DFT results

potassium hexabromostannate(IV) [Pc]; PBEsol; average volume per atom: 36 Å3/atom
lithium borofluoride [Cc]; PBE0; average volume per atom: 14 Å3/atom [expt.: LiBF4 (P3121): volume 12.67 Å³/atom (200 K, diffraction)]
RbAgCdTe₂ [I4̄m2]; PBEsol; average volume per atom: 31 Å3/atom
Mg2VO4 [Fd-3m]; r2SCAN; average volume per atom: 10 Å3/atom
Ba₂CuAuO₂ [R3̄m]; r2SCAN; average volume per atom: 26 Å3/atom
iron titanium trioxide [P1]; r2SCAN+U; average volume per atom: 11 Å3/atom [expt.: FeTiO3 (R-3): volume 10.53 Å³/atom (diffraction)]
TlSbSe₂ [P4/mmm]; r2SCAN+rVV10; average volume per atom: 25 Å3/atom [expt.: TlSbSe2 (Cmmm): volume 28.21 Å³/atom (diffraction)]
OsAl3 [P63/mmc]; r2SCAN; average volume per atom: 15 Å3/atom
PbCuF₈ [P1̄]; PBE; average volume per atom: 17 Å3/atom
K3ReO4 [I-42m]; r2SCAN+rVV10; average volume per atom: 18 Å3/atom
B3Se2S3I [P21/m]; r2SCAN+rVV10; average volume per atom: 26 Å3/atom
K3NaPd2As4 [Pmmn]; r2SCAN+rVV10; average volume per atom: 26 Å3/atom
TaC [P63/mmc]; r2SCAN; average volume per atom: 11 Å3/atom [expt.: TaC (Fm-3m): volume 11.04 Å³/atom (diffraction)]
BaZrB₂O₆ [P2₁]; r2SCAN; average volume per atom: 11 Å3/atom [expt.: BaZrB2O6 (R3c): volume 13.07 Å³/atom (diffraction)]
La₄Fe₃O₁₂ [R3̄]; r2SCAN+U; average volume per atom: 12 Å3/atom
FeTiSiO₅ [C2/c]; r2SCAN+U; average volume per atom: 11 Å3/atom